Calculated properties

crystal; symmetry; system; experimental value; theory; remark; static relative permittivity
In4S4TeSe; Imm2; +4.5% shear strain between [010] and [001]; -; r2SCAN; -; 7.8
CsPbBr3; Cmcm; +3.6% (010) biaxial strain; unstrained CsPbBr3 (Pnma): static permittivity 20.5 (MHz dielectric measurement); PBEsol; -; 27.7
Ba3CaSe4; Cmmm; -; -; PBEsol; -; 15.1
n = 2 Ruddlesden–Popper Sr3Ti2O7; -; applied [100]–[001] shear of +0.75%; unstrained Sr3Ti2O7 (I4/mmm): static permittivity 57.9 (ceramic, at 2.5 GHz); r2SCAN; -; 128.4
BaMgTl2Cl6; R-3; same cell size and shape as SrMgTl2Cl6; -; PBEsol; -; 10.7
NaLuRuH6; F-43m; -; -; r²SCAN+D3(BJ)-ATM; -; 12.1
RbLiBr2; R-3m; -; -; r2SCAN; -; 17.6
CsYHgF6; P312; [0001] axis strained uniaxially by -1%; -; PBEsol; -; 7.4
rock salt MgSe; -; +3% (110) biaxial strain; -; PBEsol; -; 22.2
Lu2Hf2O5Se2; I4/mmm; on the lattice of La2Hf2O5Se2; -; r²SCAN+D3(BJ); -; 32.5
GeC; R3m; -; -; PBEsol; -; 11.1
Mg2CdZnTe2Se2; Pmm2; -; -; PBEsol; doubtful; 9.5